At the HSE12s level, a (110)-oriented surface of Li2PtAl in F-43m, cubic (slab thickness = 12.7 Å) shows a computed electronic band gap of 0.0 eV.
At the DFT (r2SCAN) level, a substitutional S impurity at the As site (next to 4 Ti) in Ba2Ti2Fe2As4O in Fmmm, orthorhombic (sublattice concentration 1/12) shows a N(E) within ~0.4 eV of E_F of 0.613 states/eV per atom.
At the DFT (r2SCAN) level, a (010)-oriented surface of SrCuCo2F8 in Cmmm, orthorhombic (slab thickness = 10.8 Å) (remark: doubtful) shows a magnetic moment of 0.6 Bohr magnetons per atom.
According to r2SCAN+D3(BJ), a 2D sheet of TiTe2 in P63mc, hexagonal (layer count 2) (remark: doubtful: the result may have an error that comes from the set-up or the analysis) has an E_vac − E_F of 5.0 eV. Measurements on TiTe2 (1T-CdI2 type, P-3m1) find a work function of 5.5 eV ((001) face, very-low-energy electron diffraction).
According to DFT (r2SCAN), a neutral As-on-In antisite (site 3 of 7) in In7PAs4Sb2 in R3m (42-atom cell) has an average outward relaxation of the first-neighbor shell around the defect of -0.014 angstrom and a maximum displacement of a host atom from its unrelaxed position of 0.084 angstrom.
At the PBE0 level, Cu4In2Al2S6TeSe in P1, triclinic (remark: doubtful: it includes the strain energy of another functional's geometry) shows a mixing energy relative to Cu2InAlS3Se and Cu2InAlS3Te in the P1 structure of 3.008 meV/atom.
At the hybrid DFT (HSE06) level, a (11-20)-oriented surface of TiRhGe in P63/mmc, hexagonal (slab thickness = 8.6 Å) shows an E_vac − E_F of 4.4 eV.
According to hybrid DFT (HSE06), coesite (SiO2) has a cell parameter a of 7.194 angstrom, a unit-cell parameter b of 12.43 angstrom, a c-axis lattice parameter of 7.176 angstrom and an angle β between the conventional lattice vectors a and c of 119.9 °. Measurements on it find a = 7.146, b = 12.392, c = 7.178 Å (single crystal, single-crystal X-ray diffraction, on the paper's own axes).
According to DFT (PBEsol), a neutral Nb vacancy (site 1 of 2) in Hf2Nb2TiC5 in R3m (40-atom cell) has a N(E) within ~0.4 eV of E_F of 0.299 states/eV per atom.
According to DFT (r2SCAN), a substitutional Ag impurity at the Ni site in Ni2B in I4/mcm, tetragonal (sublattice concentration 1/16) has a cell parameter a of 4.978 angstrom, a c-axis lattice parameter of 4.270 angstrom, an avg. dopant–NN distance (15 neighbors) of 2.532 angstrom and a relative change in volume per atom of 3.441 %.
According to HSE06+D3, a 2D sheet of RhTeBr in P21/m, monoclinic (number of layers: 1) has a cleavage energy E_cl of 0.3 J m⁻².
According to hybrid DFT (HSE06), a (101)-oriented surface of Ta5Rh4Pt in P4/mmm, tetragonal (slab thickness = 11.2 Å) has an E_vac − E_F of 4.1 eV.